Calculated properties

At the DFT (r2SCAN) level, GdAg3P2S8 [C2/c] shows an opposite-spin valence band edge below the VBM of 0.02 eV and an opposite-spin conduction band edge above the CBM of 0.07 eV. At the r2SCAN+U+rVV10 level, K6FeCl8 [Immm] shows an atomic volume of 31 Å³ per atom. According to DFT (r2SCAN), La2Ni2Pd5In [P4/mbm] has a DOS at the Fermi level of 0.40 per eV per atom. Measurements on LaAlGe (I41md) find a volume of 23.23 Å³/atom (diffraction). At the DFT (r2SCAN) level, LaAlGe [P6_3/mmc] shows an atomic volume of 24 Å³ per atom. According to r2SCAN+rVV10, C9H11NO5 [P2_1] has a stiffness coefficient c11 of 23.6 GPa, a stiffness coefficient c12 of 11.0 GPa, a stiffness coefficient c13 of 11.7 GPa, a stiffness coefficient c22 of 24.0 GPa, a stiffness coefficient c23 of 11.5 GPa and a stiffness coefficient c33 of 22.5 GPa. According to DFT (r2SCAN), VWIr2 [Cmmm] has a 450 nm reflectance of 60 %, a 550 nm reflectance of 60 %, a 633 nm reflectance of 56 % and a 650 nm reflectance of 55 %. At the DFT (r2SCAN) level, Ba2Zn2SnSi [P-6m2] shows a Vzz at the Si nucleus of -2.39 ×10²¹ V/m² and a η of the EFG at Si of 0.00. According to r2SCAN+rVV10, GaTeI [P2_1/c] has a closest Ga–I contact distance of 2.55 Å and a closest Ga–Te contact distance of 2.63 Å. At the r2SCAN shifted to the HSE06 gap level, delafossite CuInO2 shows a zero-frequency electronic refractive index of 2.07, an ε∞ of 4.29, a RI at 589 nm of 2.15, a birefringence in the long-wavelength limit of 0.157, a birefringence at a wavelength of 589 nm of 0.195 and a threshold energy for direct absorption of 1 per micrometer of 3.08 eV. According to DFT (r2SCAN), Ta5FeRu4 [P4/mmm] has a stiffness coefficient c11 of 411 GPa, a stiffness coefficient c12 of 164 GPa, a stiffness coefficient c13 of 186 GPa, a stiffness coefficient c33 of 357 GPa, a stiffness coefficient c44 of 80.1 GPa and a stiffness coefficient c66 of 83.0 GPa. At the DFT (r2SCAN) level, YMgPd2 [P4/mmm] shows an average Bader volume per Y atom of 15.0 Å^3, an average Bader volume per Mg atom of 6.0 Å^3 and an average Bader volume per Pd atom of 26.9 Å^3. At the DFT (r2SCAN) level, YMnRuSi2 [I-4m2] shows a plasma energy of 3.75 eV, a Fermi-surface rms average of vF of 5.86 ×10⁵ m/s, a ρ0λ product of 20.9 ×10⁻¹⁶ Ω m², a minimum plasma energy ħω_p of 3.56 eV, a maximum plasma energy ħω_p of 4.11 eV and a figure of merit ρλ along the optimal transport axis of 18.9 ×10⁻¹⁶ Ω m².